In the lab, SmMn6Sn6 (Immm) shows a saturation moment per atom of 1 μB (2 K, magnetization isotherms). According to DFT-r2SCAN, SmMn6Sn6 [P6/mmm] (remark: 4f moments left out; the magnetic order is undecided) has a highest magnetic moment on any atom of 3.79 μB, a spontaneous magnetization of 0.95 T, a magnitude of the spin polarization at the Fermi level of 25 % and an energetic preference for ferromagnetism over the lowest-lying alternative ordering of 2 meV per magnetic atom. According to PBEsol+DMFT at 600 K, paramagnetic, La2NiFeO6 [R-3] (double counting: following, kelvin: 600) has an Eg (DMFT, paramagnetic) of 0.0 eV, a mass enhancement m*/m from DFT+DMFT of 7.0, an electronic specific heat coefficient γ per formula unit from dynamical mean-field theory of 43.8 mJ/(mol K²), a max. long-lived local moment mz (DMFT, PM phase) of 4.0 μB and a largest DMFT instantaneous on-site magnetic moment (z component) of 4.14 μB.